{"compound": "Hg3CdS4", "space_group": "I-42m", "method": "GW (G₀W₀@HSE06)", "theoretical bandgap [eV]": 1.05}
{"compound": "Ba2ErInS5", "space_group": "Cmc21", "method": "HSE06 hybrid DFT", "remark": "4f levels left out", "theoretical bandgap [eV]": 2.75}
{"compound": "Fe5K17O16", "space_group": "No. 8", "method": "HSE06 hybrid DFT", "theoretical bandgap [eV]": 3.38}
{"compound": "Sr2CrAmO6", "space_group": "P21/c", "method": "HSE06 hybrid DFT", "theoretical bandgap [eV]": 1.82}
{"compound": "IrTiFeO6", "space_group": "No. 163", "method": "r²SCAN+U", "theoretical bandgap [eV]": 0.00}
{"compound": "MnIF2", "space_group": "No. 12", "method": "r²SCAN+U+rVV10", "theoretical bandgap [eV]": 0.00}
{"compound": "MgAg7F12", "space_group": "No. 148", "method": "r2SCAN meta-GGA", "theoretical bandgap [eV]": 0.00}
{"compound": "Ca6AsP2I3", "space_group": "No. 12", "method": "HSE06 hybrid DFT", "theoretical bandgap [eV]": 2.29}
{"compound": "Mn2K3RbF12", "space_group": "No. 115", "method": "r²SCAN+U", "theoretical bandgap [eV]": 4.14}
{"compound": "C16H15NO3S2", "space_group": "No. 2", "method": "HSE06 hybrid DFT", "theoretical bandgap [eV]": 3.35}
{"compound": "Al3AgCe", "space_group": "No. 107", "method": "r2SCAN meta-GGA", "theoretical bandgap [eV]": 0.00}
{"compound": "PuCaCs2Cl6", "space_group": "No. 225", "method": "HSE06 hybrid DFT", "theoretical bandgap [eV]": 1.55}
{"compound": "SrMg3Ag9", "space_group": "C2/m", "method": "r2SCAN meta-GGA", "theoretical bandgap [eV]": 0.00}
{"compound": "CsTiCl5", "space_group": "Imm2", "method": "HSE06 hybrid DFT", "theoretical bandgap [eV]": 3.87}
{"compound": "IrSrO3", "space_group": "No. 2", "method": "HSE06 hybrid DFT", "theoretical bandgap [eV]": 0.65, "measured": "IrSrO3 (Pnma): band gap = 0 eV (a metal, no gap)"}
{"compound": "Rb3Dy2ErS6", "space_group": "C2/m", "method": "HSE06 hybrid DFT", "remark": "4f levels left out", "theoretical bandgap [eV]": 3.20}
{"compound": "Ru4TiSr10O20", "space_group": "No. 139", "method": "HSE06 hybrid DFT", "theoretical bandgap [eV]": 0.00}
{"compound": "CuBiO2", "space_group": "No. 11", "method": "HSE06 hybrid DFT", "theoretical bandgap [eV]": 1.83}
{"compound": "Ni14GaAs", "space_group": "P4/mmm", "method": "HSE06 hybrid DFT", "theoretical bandgap [eV]": 0.00}
{"compound": "Ru5MgSi4", "space_group": "No. 123", "method": "HSE06 hybrid DFT", "theoretical bandgap [eV]": 0.00}
{"compound": "IrSnTe", "space_group": "No. 4", "method": "HSE06 hybrid DFT", "theoretical bandgap [eV]": 0.90}
{"compound": "C20H34N4O4S2", "space_group": "No. 2", "method": "r²SCAN+rVV10", "theoretical bandgap [eV]": 3.33}
{"compound": "BiCaCsCl6", "space_group": "No. 149", "method": "HSE06 hybrid DFT", "theoretical bandgap [eV]": 5.09}
{"compound": "CdLi2Ge", "space_group": "No. 225", "method": "HSE06 hybrid DFT", "theoretical bandgap [eV]": 0.00}
{"compound": "In6TeO12", "space_group": "No. 148", "method": "GW (G₀W₀@r²SCAN)", "theoretical bandgap [eV]": 3.20}
{"compound": "Ir2RhTi3", "space_group": "No. 123", "method": "r2SCAN meta-GGA", "theoretical bandgap [eV]": 0.00}
{"compound": "C15H11FN2O3S", "space_group": "No. 2", "method": "HSE06 hybrid DFT", "theoretical bandgap [eV]": 3.42}
{"compound": "C17H16N2", "space_group": "No. 80", "method": "HSE06 hybrid DFT", "theoretical bandgap [eV]": 4.25}
{"compound": "LiCa2NS", "space_group": "P4/mmm", "method": "HSE06 hybrid DFT", "theoretical bandgap [eV]": 2.09}
{"compound": "V2Sr2BaO8", "space_group": "No. 166", "method": "HSE06 hybrid DFT", "theoretical bandgap [eV]": 5.32}
{"compound": "RbO2F2", "space_group": "No. 2", "method": "HSE06 hybrid DFT", "theoretical bandgap [eV]": 2.32}
{"compound": "Nb3IBr7", "space_group": "No. 156", "method": "HSE06 hybrid DFT", "theoretical bandgap [eV]": 1.15}